Computed values

Calculations on tetragonal TiIrCoAl in P4mm with DFT-r2SCAN yield a DOS near EF (about ±0.2 eV) of 0.546 states/eV per atom.
Calculations on cubic CoAu3 in Pm-3m with DFT-PBEsol (remark: not the ground state) yield an atomic volume of 16 Å³ per atom.
Calculations on Cd3ZnO4 in Pmm2 with vdW-DF-cx yield a ΔHf of -1.2 eV per atom.
Calculations on MgTe2 in R-3m with revPBE+D3(BJ) (remark: doubtful) yield a DOS near EF (about ±0.2 eV) of 0.176 states/eV per atom.
With PET-OMAD-S (machine-learned potential), we obtain for orthorhombic AgBiAsI in Pmc21 (remark: doubtful: it relaxed to a cell whose proportions differ from the given one's by over 8%) a Debye temperature derived from elastic moduli of 129.7 K.
With rev-vdW-DF2, we obtain for β-SnSe in Cmcm ((010) biaxial strain, ε = +1%) a calculated energy band gap of 0.4 eV. As measured, unstrained SnSe (orthorhombic distorted rock salt) has a band gap of 0.9 eV (300 K, indirect).
Calculations on hexagonal MnSe in P63/mmc (at 8 GPa) with revPBE (remark: not the ground state; doubtful) yield an atomic volume of 18 Å³ per atom. In experiments on MnSe (P63mc) at ambient pressure, the volume is 24.70 Å³/atom (diffraction).
With rev-vdW-DF2, we obtain for orthorhombic CoZrH3 in Cmcm (remark: doubtful) a net spin moment of 0.1 μB/atom.
With DFT-r2SCAN, we obtain for trigonal As3Se2S in P-3m1 (at 10 GPa) a DOS near EF (about ±0.2 eV) of 0.438 states/eV per atom.
With DFT (LDA), we obtain for rhombohedral Ag2BiAsO6 in R3 a calculated energy band gap of 0.0 eV.
With HSE06@PBE, we obtain for orthorhombic CaH2 in Pnma (cell parameters taken from SrH2) a calculated energy band gap of 4.0 eV.
Calculations on monoclinic Hf2Sn2S7Se in Cm (+2% biaxial (001) strain at constant perpendicular cell length) with DFT-PBEsol yield a calculated energy band gap of 0.2 eV.
Calculations on trigonal Al4Te2SeS in P3m1 (cell parameters taken from Ga4Te2SeS) with HSE06@PBE yield a calculated energy band gap of 1.3 eV.
Calculations on trigonal MnCl2 in P-3m1 (cell parameters taken from NiCl2) with rev-vdW-DF2 yield a lowest Γ-point phonon frequency excluding acoustic modes (imaginary reported as negative) of 155.6 cm-1.
Calculations on hexagonal MgPb3 in P-6m2 with RPBE yield an atomic volume of 32 Å³ per atom.
Calculations on monoclinic Ru2FeNi in C2/m ((001) biaxial strain, ε = -2.4%) with MACE-MPA-0 (machine-learned potential) yield a strain energy per atom of 16.67 meV/atom and an average in-plane normal stress (+ tensile, − compressive) of -9.123 GPa.